Calculated properties

ZrTiO4 in P2/c by r²SCAN => shear modulus 87 GPa, Young's modulus 229 GPa [experiment: ZrTiO4 (alloy, Pbcn): Young's modulus = 161 GPa (impulse excitation on ceramics of several porosities)]
Ta2Fe4ZnSi in P4/mmm by r2SCAN+rVV10 => shear modulus 154 GPa, Young's modulus 385 GPa
Mg8TiSn7N16 in P1 by r²SCAN => shear modulus 65 GPa, Young's modulus 167 GPa
AgAuAs2Te2 in P2_1 by r2SCAN+rVV10 => shear modulus 16 GPa, Young's modulus 42 GPa
Sc3MoN4 in Pm-3m by r²SCAN => shear modulus 173 GPa, Young's modulus 415 GPa
NaSrHgBi in P4/nmm by r2SCAN+rVV10 => shear modulus 22 GPa, Young's modulus 52 GPa
Li2ThAs2 in P-3m1 by r²SCAN => shear modulus 38 GPa, Young's modulus 93 GPa
Cu3Sn2Si3P6 in I-43m by r2SCAN+rVV10 => shear modulus 52 GPa, Young's modulus 130 GPa
Ga4SnGeTe2 in I-42m by r2SCAN+rVV10 => shear modulus 31 GPa, Young's modulus 77 GPa
Ba3Zn7O10 in Pnnm by r²SCAN => shear modulus 28 GPa, Young's modulus 74 GPa
Mg3InGaSn3Sb8 in P-4 by r²SCAN => shear modulus 20 GPa, Young's modulus 52 GPa
Cu2ZnNiO4 in C2/m by r2SCAN+U => shear modulus 63 GPa, Young's modulus 167 GPa
Si13As9 in P2/m by r²SCAN => shear modulus 20 GPa, Young's modulus 47 GPa
Ba2OSe in Pmmn by r2SCAN+rVV10 => shear modulus 17 GPa, Young's modulus 45 GPa
Sr2Sn2V4WMoO22 in P1 by r²SCAN => shear modulus 32 GPa, Young's modulus 82 GPa
B8 baria by r²SCAN => shear modulus 30 GPa, Young's modulus 79 GPa [experiment: BaO (Fm-3m): shear modulus = 36.7 GPa]
FeInF5 in C2/c by r2SCAN+U => shear modulus 33 GPa, Young's modulus 90 GPa
chromium sesquioxide in C2/m by r2SCAN+U => shear modulus 101 GPa, Young's modulus 248 GPa [experiment: Cr2O3 (R-3c): Young's modulus = 283 GPa (bulk oxide); Cr2O3 (eskolaite, R-3c): shear modulus = 123.2 GPa (single crystal, 298 K, isotropic average)]
LiGaAl2GeAs4 in R3m by r²SCAN => shear modulus 30 GPa, Young's modulus 77 GPa
GaAlO3 in Pna2_1 by r²SCAN => shear modulus 99 GPa, Young's modulus 256 GPa
BaLaNbVO6 in C2/m by r²SCAN => shear modulus 76 GPa, Young's modulus 197 GPa
Sc3TaO7 in C2/m by r²SCAN => shear modulus 64 GPa, Young's modulus 169 GPa
Ti3V2O6 in C2/m by r²SCAN => shear modulus 106 GPa, Young's modulus 266 GPa
Be2Al2O5 in Cm by r²SCAN => shear modulus 75 GPa, Young's modulus 188 GPa
Ti5ON4 in P63/mmc by r²SCAN => shear modulus 169 GPa, Young's modulus 423 GPa
Cu9Zn5 in R-3m by r²SCAN => shear modulus 45 GPa, Young's modulus 121 GPa
SmNiB4 in Cmmm by r²SCAN => shear modulus 136 GPa, Young's modulus 329 GPa
LiLaSnBi in P4/nmm by r2SCAN+rVV10 => shear modulus 24 GPa, Young's modulus 62 GPa
Rb3Ca2VW2O12 in C2/c by r²SCAN => shear modulus 25 GPa, Young's modulus 61 GPa
K11Bi5O12 in Cm by r2SCAN+rVV10 => shear modulus 17 GPa, Young's modulus 43 GPa
Li2Mg12ScAlO16 in P4/mmm by r2SCAN+rVV10 => shear modulus 126 GPa, Young's modulus 301 GPa
Na3AgCu4O8 in Pmm2 by r2SCAN+U => shear modulus 23 GPa, Young's modulus 60 GPa